How well do first-principles methods describe SrBiO2Cl (Cmcm)?

Band gap. Calculations give 4.51 eV with hybrid DFT (HSE06), 5.23 eV with PBE0, 3.87 eV with r2SCAN+U, 3.32 eV with rev-vdW-DF2, 5.30 eV with G₀W₀@r2SCAN, 3.87 eV with DFT (r2SCAN), 3.46 eV with DFT (PBE), 3.23 eV with DFT (LDA), 3.88 eV with r2SCAN+D3, 3.87 eV with r2SCAN+D3(BJ), 3.42 eV with PBE+D3(BJ), 3.30 eV with DFT (PBEsol), 3.84 eV with r2SCAN+rVV10 and 4.58 eV with HSE06+D3. Measurements give 3.5 eV (powder).